intermetallic Mn3FeNi12 (P4/mmm) | MEAM (force field) | elastic tensor component C44: 96.90 GPa
Na4LiF5 (sodium lithium fluoride) (R-3m), +0.5% uniaxial strain along [0001] | PBEsol | E_strained − E_unstrained: 0.062 meV atom⁻¹ | uniaxial stress (tension positive): 0.402 GPa
Si3C2Ge (P3m1), at 6 GPa | rev-vdW-DF2 | dilatation ΔV/V: -5.946 %
stannite copper cadmium tin selenide, -0.8% biaxial strain in the (001) plane | r2SCAN | atomic volume: 24.4 A^3/atom; vs observed: unstrained Cu2CdSnSe4 (I-42m): volume = 24.26 Å³/atom (diffraction)
CoSbS (P213), -0.5% uniaxial strain along [001] | PBE | atomic volume: 16.6 A^3/atom; vs observed: unstrained CoSbS (Pmn21): volume = 17.15 Å³/atom (diffraction)
gamma-MgH2 (Pbcn), +2% biaxial strain in the (001) plane | PBE | total (electronic + ionic) dielectric constant: 11.2
WCrB8 (tungsten chromium boride) (C2/m), +1.6% biaxial strain in the (010) plane | PBEsol | computed bandgap: 0.00 eV
lanthanum yttrium oxide (LaYO3) (P3m1), -1.2% biaxial strain in the (0001) plane | TPSS (remark: doubtful) | harmonic mean of the directional hole effective masses: 1.139 m0
Cd2ZnSTe2 (P3m1) | MACE-MPA-0+D3(BJ) (machine-learned potential) | elastic tensor component C44: 8.54 GPa | Poisson's ratio νH in the Hill approximation: 0.386 | polycrystalline longitudinal sound velocity: 3.183 km s⁻¹ | transverse sound velocity vt of the polycrystalline aggregate: 1.374 km s⁻¹ | θD from the mean sound velocity: 149.1 K
intermetallic Li4Na2HgPb (P4/mmm), +1.6% biaxial strain in the (001) plane | SCAN | D(E) averaged from about 0.2 eV below to about 0.2 eV above EF: 0.434 states/eV per atom | E_strained − E_unstrained: 0.778 meV atom⁻¹ | average in-plane stress (σxx + σyy)/2 (tensile > 0): 0.508 GPa
cubic zinc indium sulfide (Fd-3m) | PBE | computed smallest direct gap: 1.606 eV; vs observed: ZnIn2S4 (hexagonal, P63mc): optical gap = 2.44 eV (powder, hydrothermal flower-like particles about 1 um across, approximate value, UV-vis diffuse reflectance)
TiTa2Nb5C4 (P3m1) | SevenNet-l3i5 (machine-learned potential) | elastic tensor component C44: 61.26 GPa | Poisson's ratio νH in the Hill approximation: 0.327 | polycrystalline longitudinal sound velocity: 5.829 km s⁻¹ | transverse sound velocity vt of the polycrystalline aggregate: 2.958 km s⁻¹ | θD from the mean sound velocity: 408.2 K
AlB2N3 (Cmc21), +1.6% biaxial strain in the (010) plane | r2SCAN | maximum first-shell bond length around boron: 1.665 angstrom | strain along the (010) plane normal: -0.737 %
HfZrVN3 (hafnium zirconium vanadium nitride) (P-3m1) | PBEsol | D(E) averaged from about 0.4 eV below to about 0.4 eV above EF: 0.513 states/eV per atom | spin polarization near the Fermi level: 18.65 % | highest spin magnetic moment among all atomic sites: 0.692 Bohr magnetons
Ti3V3Al2C4 (titanium vanadium aluminum carbide) (P3m1) | r2SCAN | calculated density: 4.698 g/cm³ | mean nearest-neighbor separation: 2.169 angstrom | lattice parameter along the a axis: 2.994 angstrom | lattice constant c: 18.14 angstrom | mean distance between the V site and its first-shell neighbors: 2.057 angstrom
lanthanum chloride (LaCl3), nanosheet | PW91 | conduction band minimum below the vacuum level: 3.66 eV
marcasite-type RuAs2 (Pnnm) | GW (G₀W₀@LDA) | computed bandgap: 0.74 eV; vs observed: band gap = 0.69 eV (powder, temperature-dependent resistivity)
BaCuGaP2 (barium copper gallium phosphide) (I-4m2), +1.12% shear strain between [100] and [001] | PBE (remark: doubtful) | D(E) averaged from about 0.2 eV below to about 0.2 eV above EF: 0.097 states/eV per atom
AuGaOS (P3m1), on the lattice of AgGaOS | PW91 (remark: doubtful) | average vF: 2.414 10⁵ m/s
CoGeTe2 (C2/m) | LDA | mean bond length between the Co site and its 6 nearest neighbours: 2.554 angstrom
BiSbSe3 (R3m) | LDA (remark: without LO-TO splitting) | highest optical phonon frequency at Γ: 199 cm^-1
MgCoV2O7 (magnesium cobalt vanadium oxide) (C2) | PBE+U | lattice parameter along the a axis: 7.695 angstrom | length of lattice vector b: 8.356 angstrom | lattice constant c: 10.27 angstrom | β (conventional cell): 111.5 degrees
GeSiO4 (C2) | r2SCAN+D3(BJ) | computed smallest direct gap: 4.911 eV
copper thiochromite (CuCr2S4) (Fd-3m), at 5 GPa | PBE | lattice parameter along the a axis: 9.689 angstrom | calculated density: 4.320 g/cm³ | mean nearest-neighbor separation: 2.259 angstrom | mean bond length between the Cu site and its 4 nearest neighbours: 2.221 angstrom; vs observed: CuCr2S4 (spinel, Fd-3m) at ambient pressure: a = 9.822 Å (X-ray diffraction)